At the PBE+D3 level, diaspore (AlO(OH)) shows a C33 of 266 GPa, a C44 of 93.3 GPa and a C66 of 125 GPa.
According to r2SCAN+D4, CeRhAs (space group Pnma, no. 62) has a C33 of 216 GPa, a C44 of 30.5 GPa and a C66 of 40.4 GPa.
According to r2SCAN+rVV10, corrected for spin-orbit coupling, Zr5Pb3 (space group P63/mcm) has a formation energy of -0.41 eV/atom. As measured, it has a formation enthalpy of -404 kJ/mol (give or take 0.032, by direct synthesis calorimetry).
At the rev-vdW-DF2 level, NbBr5 (space group P-1) shows a calculated energy band gap of 1.46 eV. In the lab, NbBr5 (phase not stated) shows a band gap of 2.0 eV.
According to BEEF-vdW, Bi3(TeO6)(BO3) (space group P63, no. 173) has a calculated direct band gap of 2.91 eV.
According to r2SCAN+rVV10 with independent particles and G0W0's gap, at 589 nm, rock-salt BaS (space group Fm-3m) (on the r2SCAN+rVV10 structure) has an index of refraction (n) of 2.08 and a birefringence magnitude of 0.000. Experimentally, BaS (Fm-3m) has a refractive index of 2.16 (at 590 nm).
At the PBEsol level, Ba5In4Te4S7 (space group Imm2, no. 44) shows a unit-cell edge length a of 4.357 Å, a cell parameter along the b axis of 38.720 Å and a c-axis length of 7.298 Å. Measurements on Ba5In4Te4S7 (Imm2) find a = 4.376, b = 39.11, c = 7.345 Å (293 K, diffraction, on the paper's own axes).
According to r2SCAN, CoS2 (space group Pa-3) has a net magnetic moment μ of 0.33 Bohr magnetons per atom. As measured, it has a saturation moment per atom of 0.3 μB (cubic pyrite).
According to vdW-DF3-opt2, cubic MnV2O4 has a C33 of 229 GPa, a C44 of 43.0 GPa and a C66 of 43.0 GPa.
At the SCAN level, 1T-ZrS2 (space group P-3m1) shows an atomic volume of 23.9 A^3/atom.
According to PET-OMat, harmonic, on a structure that the potential relaxed and DFT didn't, GaP (remark: without LO-TO splitting) has a highest phonon wavenumber at q = 0 (without LO–TO splitting) of 346 cm-1. As measured, it has a highest zone-centre phonon of 366 cm⁻¹ (300 K, infrared reflectivity).
According to vdW-DF3-opt2, zircon-type ZrSiO4 has a formation energy of -3.34 eV/atom. Experimentally, ZrSiO4 (I41/amd) has a formation enthalpy of -2033.4 kJ/mol (zircon).
At the HSE06 level, KH (space group Fm-3m) shows a unit-cell edge length a of 5.672 Å. As measured, it has a = 5.704 Å (293 K, synchrotron powder XRD).
At the rev-vdW-DF2 level, FeB-type LaSi (space group Pnma, no. 62) shows an atomic volume of 25.3 A^3/atom. In experiments on it, the volume is 25.16 Å³/atom (diffraction).
According to r2SCAN0, CsCuZrS3 (space group Cmcm, no. 63) has a formation energy of -1.59 eV/atom.
According to r2SCAN+D4, Bi12GeO20 (space group I23) has an isotropic shear modulus of 35.4 GPa, a tensile modulus (isotropic) of 90.0 GPa, a Poisson's ratio (polycrystalline average) of 0.273, a C11 of 135 GPa, a C12 of 31.3 GPa and a C13 of 31.3 GPa. Measurements on Bi12GeO20 (I23) find a shear modulus of 32 GPa, a Young's modulus of 82 GPa, a Poisson's ratio of 0.28, a C11 of 126 GPa and a C12 of 30.5 GPa (single crystal, 300 K).
According to BEEF-vdW, LaRh (space group Cmcm, no. 63) has a unit-cell edge length a of 4.003 Å, a cell parameter along the b axis of 11.377 Å and a c-axis length of 4.287 Å.
According to PBEsol, RhSb3 (space group Im-3, no. 204) has a C33 of 194 GPa, a C44 of 48.8 GPa and a C66 of 48.8 GPa.
According to r2SCAN+rVV10, Cr3Si-type Mo3Al has a cohesive energy (E_c) of 5.69 eV/atom.
At the r2SCAN level, KB6 (space group Pm-3m, no. 221) shows a unit-cell edge length a of 4.208 Å. When it is measured, a = 4.232 Å.
According to revPBE, TmZn (space group Pm-3m) has a formation energy of -0.35 eV/atom.
At the rVV10 level, L12 ZrRh3 shows a bulk modulus B_0 of 204 GPa.
At the r2SCAN level, SrCrO4 (space group P21/c) shows a cell parameter along the b axis of 7.393 Å and an angle between the a and c axes of 126.54 deg. In the lab, SrCrO4 (P21/c) shows b = 7.375 Å (single crystal, single-crystal X-ray diffraction, on the paper's own axes).
According to B3LYP, cubic BN has a static relative permittivity of 6.7. In the lab, BN (F-43m) shows a static permittivity of 7.1 (zincblende).
At the PBE0 level, alpha-BiB3O6 shows a clamped-ion dielectric permittivity ε(∞) of 3.08. Experimentally, it has an electronic permittivity of 2.9 (monoclinic, single crystal, along b, 300 K, polarized IR reflectivity).
At the RPBE level, CeVO4 (space group I41/amd, no. 141) shows a Ce spin moment of 0.82 μB.
According to revPBE, half-Heusler TiCoSn has an atomic volume of 17.9 A^3/atom. In experiments on TiCoSn (F-43m), the volume is 18.08 Å³/atom (diffraction).
According to LDA, NaInTe2 (space group I4/mcm, no. 140) has a calculated direct band gap of 0.65 eV.
According to RPBE, rutile-type NiF2 has a Ni spin moment of 1.64 μB. Experiment gives NiF2 (P42/mnm) an ordered moment of 2 μB (tetragonal, for Ni, 23 K).
According to r2SCAN, Tb3Fe5O12 (space group Ia-3d) has a bulk modulus B_0 of 168 GPa.
According to r2SCANh, ThOTe (space group P4/nmm, no. 129) (remark: it relaxed far from the starting structure) has an atomic volume of 24.4 A^3/atom. Experiment gives it a volume of 21.27 Å³/atom (100 K, diffraction).
According to LAK, A15 V3Si (space group Pm-3n, no. 223) has a V spin moment of 0.70 μB.